DFT results

We ran DFT-r2SCAN on HfFe₄Zr (#216) (in the unit cell of HfFe₄Pd) and found that its density of states N(E) averaged over approximately EF ± 0.2 eV is 0.527 states/eV per atom, its spin polarisation in the vicinity of the Fermi level is 5.50 %, its G_Hill is 104.2 GPa, its Hill-averaged Young's modulus is 264.7 GPa, its C11 is 304.8 GPa and its C12 is 134.7 GPa.
We ran DFT-PBEsol on NbIrGa5 (P4/mmm) (at 15 GPa) and found that its volume is 15 Å³/atom.
When MoReSe₄ (#187) is calculated with DFT (LDA), the density of states N(E) averaged over approximately EF ± 0.2 eV is 0.628 states/eV per atom and the highest spin magnetic moment among all atomic sites is 0.008 Bohr magnetons.
When NiAu₅Ag₂ (#139) is calculated with DFT (LDA), the formation energy is 0.0 eV/atom.
We ran HSE06@PBE on KH₂PO₃S (#8) and found that its calculated Eg is 6.0 eV.
When Pt2Sn3 (P21/m) is calculated with MACE-MPA-0 (machine-learned potential), the energy difference ΔE with respect to the P63/mmc phase is 47.25 meV per atom.
We ran rVV10 on CS₂ (#136) (under an applied pressure of 0.5 GPa) (remark: without LO-TO splitting) and found that its maximum zone-center phonon frequency (no LO-TO splitting) is 1477 cm⁻¹. As measured, CS2 (Cmce) at ambient pressure has a highest zone-centre phonon of 1530 cm⁻¹ (ATR infrared).
When CoGe₄ (#152) is calculated with BEEF-vdW, the volume is 17 Å³/atom.